Compound  Space group  System  Theory  Result  experiment
CaClI  C2/m  -1.5% uniaxial strain along [001]  GW (G₀W₀@HSE06)  calculated smallest direct gap 6.823 eV  -
orthorhombic zinc tin nitride  Pna2₁, orthorhombic  -  TM  calculated band gap 0.26 eV  -
NaICl₂  C2/c, monoclinic  -  GGA-PBEsol  energy of formation -1.08 eV/atom  -
In₂GaN₃  P3m1, trigonal  -  PET-OMat-S (machine-learned potential)  volume 14.7 Å³/atom  -
TiNb2WN4  P3m1  -  r²SCAN+SOC  density of states within about 0.2 eV of the Fermi level 0.279 states/eV per atom  -
CaAu₂AgZn₂  P3̄m1, trigonal  -1% equibiaxial strain in (0001)  MACE-MPA-0 (machine-learned potential)  energy relative to the unstrained cell 1.612 meV/atom; mean in-plane stress, positive in tension -1.308 GPa  -
Heusler HfCu₂Al  Fm3̄m, cubic  -  r²SCAN  density 9.449 g/cm³; mean distance to the nearest neighbour 2.667 Å; lattice constant a 6.160 Å; mean distance from the Hf site to its 8 nearest neighbours 2.667 Å  a = 6.172 Å
MgZnGeSe₄  I4̄, tetragonal  -  r²SCAN  mean electronic relative permittivity 6.217; long-wavelength refractive index (mean over directions) 2.493  -
Ge3Si2  R-3m  -  CAM-B3LYP  calculated band gap 3.57 eV  Si0.4Ge0.6 (alloy, amorphous): optical gap = 1.53 eV (film, hydrogenated (about 10 at.% H), E04 gap (absorption 10^4 cm-1), photothermal deflection spectroscopy)
CaLaLiS₃  C2/m, monoclinic  using the CaYLiS₃ cell parameters  DD-r²SCANH+SOC  calculated band gap 2.56 eV  -
In2Ga2Sb3As  P3m1  -  LDA  volume 29.3 Å³/atom  -
KNdSe2  R-3m  -  GGA-PBEsol  largest spin moment on one atom 3.071 μB  -